{"formula": "Zr3Pt4Sb4", "sg": "I-42m", "xc": "r2SCAN meta-GGA", "density [g cm⁻³]": 10.02, "energy relative to competing phases [meV per atom]": -111, "atomization energy per atom [eV/atom]": 5.55}
{"formula": "Sr3Pd4P4", "sg": "Immm", "xc": "r2SCAN meta-GGA", "density [g cm⁻³]": 6.17, "energy relative to competing phases [meV per atom]": 31, "atomization energy per atom [eV/atom]": 4.22, "electronic density of states at the Fermi level N(EF) [per eV per atom]": 0.48}
{"formula": "La2Pd4Ga3", "sg": "Cmce", "xc": "r2SCAN meta-GGA", "density [g cm⁻³]": 8.78, "energy relative to competing phases [meV per atom]": 38, "atomization energy per atom [eV/atom]": 4.49, "electronic density of states at the Fermi level N(EF) [per eV per atom]": 0.64}
{"formula": "CaLaCrMoO6", "sg": "Pc", "xc": "r2SCAN+U", "density [g cm⁻³]": 5.87, "energy relative to competing phases [meV per atom]": 19}
{"formula": "Ca18Ga18TeSe17S27", "sg": "P3m1", "xc": "vdW-DF-cx", "atomic volume [Å³/atom]": 24.1}
{"formula": "α-MnMoO4", "xc": "harmonic phonons (r2SCAN+U, with PBEsol+U's Born charges)", "lowest ω_opt(Γ) (r2SCAN+U, < 0 if imaginary) [cm⁻¹]": 19, "highest Γ-point phonon frequency without LO-TO splitting (r2SCAN+U) [cm⁻¹]": 951, "lowest phonon frequency at cell-doubling wave vectors (r2SCAN+U, negative if imaginary) [cm⁻¹]": -39, "imaginary soft-mode frequency from r2SCAN with a Hubbard U correction (most negative value, 0 if none) [cm⁻¹]": -39, "maximum phonon frequency ω_max calculated with r²SCAN+U [cm⁻¹]": 986, "observed": "highest zone-centre phonon 944 cm⁻¹ (powder, Raman spectroscopy)"}
{"formula": "TcAl2", "sg": "I4/mmm", "xc": "r2SCAN meta-GGA", "atomic volume [Å³/atom]": 14.3}
{"formula": "ZnScCrS4", "sg": "Imma", "xc": "r2SCAN meta-GGA", "E_form [eV/atom]": -1.43}